First-principles data

## ScAsSeTe2 in #166
HSE06+D3(BJ) results
remark: doubtful: it includes the strain energy of another functional's geometry
ΔHf: -0.80 eV per atom

## K2Cs4SbP in #187, -1% strain applied along the [0001] axis
HSE06 results
⟨ε⊥⟩: 0.200 %

## RbKSrCr2O8 in R3m
SevenNet-0 (machine-learned potential) results
cell volume per atom: 16.5 Å³/atom

## Nb4ZrN5 in #12
PET-OMat-S (machine-learned potential) results
cell volume per atom: 11.3 Å³/atom

## beta-SnS in #63, +1.6% strain applied along the [010] axis
vdW-DF-cx results
remark: doubtful: the gap is so narrow that the bands may be crossed or inverted
calculated minimum direct energy gap: 0.729 eV
experiment: unstrained SnS (α, orthorhombic): smallest direct gap = 1.3 eV

## CoCuSn6 in R-3
HSE06 results
cell volume per atom: 23.0 Å³/atom

## GeH3Cl in Cmc21, at 2 GPa
DD-r2SCANH results
calculated bandgap: 7.41 eV

## RuMnYGe2 in #119
PBEsol results
mean density of states in a window of roughly ±0.2 eV centred on EF: 0.326 states/eV per atom
spin polarization P close to the Fermi level: 23.67 %
maximum atom-resolved spin moment: 2.708 Bohr magnetons

## In3Ga4SbAs6 in Cm, +2% biaxial strain in the (001) plane, other dimensions held
PBEsol results
calculated bandgap: 0.00 eV

## Zn3HgS4 in #156, -1% (0001) biaxial strain
GLLB-SC results
hole effective mass (harmonic mean over directions): 0.543 m_e

## Mo3TaS4Te4 in #6
optPBE-vdW results
mean density of states in a window of roughly ±0.4 eV centred on EF: 0.308 states/eV per atom

## Pd3Co3Fe in #8
HSE06 results
mean density of states in a window of roughly ±0.2 eV centred on EF: 0.283 states/eV per atom
spin polarization P close to the Fermi level: -23.03 %
maximum atom-resolved spin moment: 3.455 Bohr magnetons

## Cu2NbTi3 in #123
PBEsol results
calculated bandgap: 0.00 eV

## Fe5W4Ge in #123
PBEsol results
ΔHf: 0.08 eV per atom

## CdAs2 in #33
MACE-MPA-0 (machine-learned potential) results
ΔHf: -0.08 eV per atom
experiment: CdAs2 (I4122): formation enthalpy = -4.2 kcal/mol (298 K)

## Hf2ZrSiO8 in Pm
MACE-MPA-0 (machine-learned potential) results
cell volume per atom: 19.0 Å³/atom

## CrBaPO6 in #149
r²SCAN results
me*: 2.20 m_e

## PdO2F in C2221, +3% biaxial strain in the (010) plane
PET-OMAD-S (machine-learned potential) results
ΔE vs. the undeformed cell: 8.384 meV atom⁻¹
mean biaxial stress (tension positive): 3.357 GPa

## beta-cristobalite SiO2 in #227
HSE06@PBE results
calculated minimum direct energy gap: 7.218 eV
experiment: SiO2 (P42/mnm): optical gap = 8.75 eV (single crystal, 290 K, optical absorption threshold)

## NiCo3Rh8Mo4 in #8, +1% (010) biaxial strain
MACE-MPA-0 (machine-learned potential) results
cell volume per atom: 13.8 Å³/atom

## ZnHgCd4Te6 in #156
PET-OMAD-S (machine-learned potential) results
bulk modulus B0: 41 GPa

## AlGa6PSb6 in #44, -3% (001) biaxial strain
HSE06 results
calculated bandgap: 0.86 eV

## Fe2ScY5O2 in #38
MACE-MPA-0 (machine-learned potential) results
remark: without LO-TO splitting
maximum zone-center phonon frequency (no LO-TO splitting): 257 cm-1

## Sn2TiS2Te2Se2 in #12, -1% (100) biaxial strain
HSE06+D3(BJ) results
remark: doubtful
mean density of states in a window of roughly ±0.2 eV centred on EF: 0.154 states/eV per atom